Calculated properties

delta3-MoN, Bᵢ⁰, 32-site supercell / DFT-LDA / DOS near EF (about ±0.4 eV) 0.416 states/eV per atom
ZrPtSi2 (Pmn21), (100) surface, 8.1 Å film / GGA-PBEsol / workfunction 4.2 eV
NbW₂S₃Se₃, V_W⁰ (site 2 of 2) in a sheet, 27-site supercell / GGA-PBEsol / DOS near EF (about ±0.4 eV) 0.452 states/eV per atom
HfZrN₂ (P6̄m2), (112̄0) slab, d_slab = 7.9 Å / GGA-PBEsol / γ_surf 2.8 J m⁻²
simple cubic Ge (Pm3̄m), Oᵢ⁰, 32-site supercell / DFT-LDA / DOS near EF (about ±0.4 eV) 0.466 states/eV per atom
ThZn₄ (I4/mmm), Cᵢ⁰, biaxially strained by -1.5% in the (001) plane, supercell of 25 atoms, thorium-rich / r²SCAN / defect formation enthalpy ΔHf 1.4 eV
HfZrS₂Te₂, Cl_S (next to 2 Hf and 1 Zr) in a sheet, site fraction 1/12 / optB88-vdW / theoretical E_gap (HOMO-LUMO) 0.000 eV
brookite TiO₂, (010) slab, d_slab = 9.3 Å / GGA-PBE / IP 7.9 eV [experiment: TiO2 (anatase, I41/amd): ionisation energy = 7.3 eV (valence band maximum relative to vacuum)]
Ru₅Si₃ (Pbam) / revTPSS / DOS near EF (about ±0.4 eV) 0.710 states/eV per atom
ScZnInO4 (R3m), (11-20) surface, 6.9 Å film / GGA-PBE / IP 5.5 eV
SrGaAl₂As (P3m1) / GGA-PBEsol / DOS near EF (about ±0.2 eV) 0.270 states/eV per atom
TiNbN2 (I41/amd), (001) surface, 6.4 Å film / GGA-PBEsol / workfunction 3.0 eV
CdAs2 (I4122) / GGA-PBEsol / theoretical VBM–CBM gap 0.3 eV [experiment: band gap = 1.0 eV (tetragonal)]
tetragonal HfO₂, (101) slab, d_slab = 11.7 Å / WC / E_vac − E_CBM 2.7 eV [experiment: HfO2 (phase not stated): electron affinity = 2.7 eV]
AuCrO₂ (R3̄m), (112̄0) slab, d_slab = 4.6 Å / vdW-DF-C09 / E_vac − E_CBM 4.4 eV
pyrite-type MgTe₂, As_Te, site fraction 1/16 / GGA-PBE / substitution energy E_sub 1.1 eV
In₃GaP₂Sb₂ (Fmm2) / GGA-PBE (remark: doubtful: it includes the strain energy of another functional's geometry) / ΔH_mix relative to Ga₂PSb (P4̄m2) and In₂PSb (P4̄m2) 6.068 meV atom⁻¹
Al₂PAs (R3m), (112̄0) slab, d_slab = 9.9 Å / HSEsol / IP 6.0 eV
Hf₂ZrCN₂ (I4/mmm) / GGA-PBE / formation enthalpy -1.5 eV per atom
RhSi (P2₁/c), (010) slab, d_slab = 6.9 Å / GGA-PBE / average nearest-neighbor distance 2.382 angstrom / distance between the top and bottom atomic planes of the slab 5.217 angstrom / minimum interatomic distance 2.344 angstrom
AlBP₂ (Pmc2₁) / PBE+D3(BJ) (remark: doubtful: it includes the strain energy of another functional's geometry) / formation enthalpy -0.3 eV per atom
vacancy-ordered double perovskite Cs₂PtI₆ / GGA-PBEsol / average volume per atom 40 Å³/atom [experiment: volume = 40.73 Å³/atom (diffraction)]
InGa₃Al₂N₆ (Cm), C_N (next to 3 Al and 1 Ga), site fraction 1/18 / HSE06+D3(BJ)-ATM / theoretical largest spacing between adjacent energy levels near the Fermi level 1.357 eV / theoretical E_gap (HOMO-LUMO) 0.813 eV / total spin magnetic moment of the cell 1 μB / highest spin magnetic moment among all atomic sites 0.368 μB
Mg3SeTe2 (Imm2), Zn substituting for Mg (next to 1 Se and 3 Te), 1 in 15 / HSE / theoretical largest spacing between adjacent energy levels near the Fermi level 2.981 eV / theoretical E_gap (HOMO-LUMO) 2.981 eV
LaVN₂F₂ (Imma), (110) slab, d_slab = 10.7 Å / GGA-PBEsol / theoretical minimum direct energy gap 1.470 eV
TiNb (Cmmm), (100) slab, d_slab = 8.2 Å / GGA-PBE / DOS near EF (about ±0.2 eV) 1.358 states/eV per atom
Ta₂Se (P4/nmm) / MACE-MPA-0 (machine-learned potential) / average volume per atom 21 Å³/atom [experiment: volume = 18.67 Å³/atom (diffraction)]
NbWS₄ (Cm), two-dimensional structure, thickness of 2 layers / PBE+D3(BJ) / average nearest-neighbor distance 2.419 angstrom / out-of-plane distance between the outermost atoms 9.075 angstrom / average interlayer spacing 5.918 angstrom
Be2Zn6S6TeSe (Pm) / GGA-PBE (remark: doubtful: it includes the strain energy of another functional's geometry) / ΔH_mix relative to BeZn₃S₃Se (R3m) and BeZn₃S₃Te (R3m) 2.410 meV atom⁻¹
TiGeSb (P4/nmm), (100) slab, d_slab = 3.7 Å / SevenNet-0 (machine-learned potential) / γ_surf 0.8 J m⁻²
NaLiC₂ (Imm2), (100) slab, d_slab = 8.1 Å / GGA-PBE / γ_surf 0.2 J m⁻²
Hf₂Nb₄B₄C (C2) / GGA-PBE / theoretical density 8.723 g/cm^3 / average nearest-neighbor distance 2.253 angstrom / lattice parameter a 5.684 angstrom / b lattice parameter 9.821 angstrom / lattice parameter c 5.696 angstrom / conventional unit-cell parameter β 110.2 °